Computed values

Within HSE06+D3(BJ), Hf2 S4 Sn1 Te2 (P3m1) (-0.8% biaxial strain parallel to (0001)) is found to have an electronic DOS in a window of about ±0.2 eV centered on the Fermi energy of 0.130 states/eV per atom. As2 Ge1 Te4 (R-3m) was studied in r²SCAN+rVV10, where its unit-cell parameter a equals 4.089 angstrom, its c lattice constant equals 40.31 angstrom, its density equals 6.255 g/cm³, its average nearest-neighbour interatomic distance equals 2.875 angstrom, its shortest Te nearest-neighbour distance equals 2.831 angstrom and its largest Te–ligand distance in the first coordination shell equals 3.001 angstrom. Experiment gives it a = 4.083, c = 40.38 Å (trigonal) and a density of 6.26 g/cm³ (trigonal, X-ray density). indium(II) sulfide (Pnnm) (strained +3% in shear between [010] and [001]) was studied in MACE-MPA-0 (machine-learned potential), where its energy difference ΔE with respect to the unstrained lattice equals 1.162 meV per atom and its tangential stress equals 0.495 GPa. Within PBEsol, HfAlNbN3 (P-3m1) (P-3m1 order with 33% unlike pairs) is found to have an E_f of -1.36 eV per atom. Within r2SCAN, In4 Se8 Sn1 (R3m) is found to have an E_f of -0.61 eV per atom. Sn1 Sr2 Te5 (Cm) was studied in r2SCAN, where its electronic DOS in a window of about ±0.2 eV centered on the Fermi energy equals 0.095 states/eV per atom. Within PET-OMAD-S (machine-learned potential), C1 Hg2 La1 Os2 (P4/mmm) is found to have an E_f of 0.08 eV per atom. Within r2SCAN, cubic quadruple perovskite LaMn7O12 (external pressure of 8 GPa) is found to have a mean atomic volume of 10.0 Å3/atom. Co9 Hf1 Zr2 (R-3m) (-2% biaxial strain parallel to (0001)) was studied in r2SCAN, where its electronic DOS in a window of about ±0.4 eV centered on the Fermi energy equals 1.332 states/eV per atom, its energy difference ΔE with respect to the unstrained lattice equals 14.43 meV per atom and its ⟨σ_∥⟩ (tension positive) equals -9.653 GPa. Ag1 F6 Ho1 Rb2 (P4/mcc) was studied in PBEsol, where its total magnetic moment per atom equals 0.40 μB/atom. Ba3 O9 Ti2 Zr1 (Pmm2) (+2% biaxial strain parallel to (010)) was studied in MACE-MPA-0 (machine-learned potential), where its energy difference ΔE with respect to the unstrained lattice equals 6.947 meV per atom and its ⟨σ_∥⟩ (tension positive) equals 3.741 GPa. Within PBEsol, Ba2CuO3 (Immm) (+3.6% biaxial strain in the (001) plane, other dimensions held) is found to have a theoretical energy band gap of 0.00 eV. Sn3Cd3Se5Te (P3m1) (on the lattice of Sn3Ge3Se5Te) was studied in PBEsol, where its theoretical energy band gap equals 0.00 eV. Within HSE06, Ta4ReSe10 (Cm) (remark: doubtful: it includes the strain energy of another functional's geometry) is found to have an E_f of -0.87 eV per atom. Re3 Sb2 V3 (R32) was studied in r2SCAN, where its E_f equals 0.06 eV per atom. Within PBEsol, B5AlN4P2 (R3) (+0.5% biaxial strain in the (0001) plane) is found to have a mean atomic volume of 8.8 Å3/atom. Within LDA, Mn1 V2 (P-3m1) is found to have an electronic DOS in a window of about ±0.2 eV centered on the Fermi energy of 0.691 states/eV per atom. Within r2SCAN, ordered Cd0.5Zn0.5S0.5Se0.5 (P63mc) (-2% biaxial strain parallel to (10-10)) is found to have a theoretical smallest direct gap of 1.679 eV. In experiments on Cd0.5Zn0.5S0.5Se0.5 (wurtzite, P63mc), the band gap is 2.45 eV (film, 300 K, optical transmission). Ag2 Au1 Pd1 Sn6 (P2) was studied in PBEsol, where its reflectance R at λ = 589 nm equals 77.63 %, its refractive index n (λ = 589 nm) equals 2.087, its Im(ñ) at 589 nm equals 5.272, its refractive index n (λ = 193 nm) equals 0.662 and its Im(ñ) at 193 nm equals 1.943. Au1 Mo1 Pt1 (Cmmm) (at the lattice parameters of MoPdPt) was studied in HSE06, where its theoretical energy band gap equals 0.00 eV. Within EAM (force field), Al2 Ni1 (I41/amd) (remark: doubtful: it relaxed to a cell whose proportions differ from the given one's by over 8%) is found to have a mean atomic volume of 15.8 Å3/atom. Mo1 Ni2 Ru3 (Amm2) (-1% axial strain in the [100] direction) was studied in r2SCAN, where its electronic DOS in a window of about ±0.2 eV centered on the Fermi energy equals 0.992 states/eV per atom, its energy difference ΔE with respect to the unstrained lattice equals 1.733 meV per atom and its axial stress under uniaxial loading (tensile positive) equals -4.198 GPa. Se6 Sn7 Te1 (C2/m) was studied in r2SCAN, where its density equals 6.073 g/cm³, its average nearest-neighbour interatomic distance equals 3.001 angstrom, its unit-cell parameter a equals 18.73 angstrom, its cell length b equals 4.296 angstrom, its c lattice constant equals 10.49 angstrom and its lattice parameter β (conventional cell) equals 111.9 °. F6 Ga1 Pd1 (C2/m) was studied in rev-vdW-DF2, where its mean atomic volume equals 12.8 Å3/atom.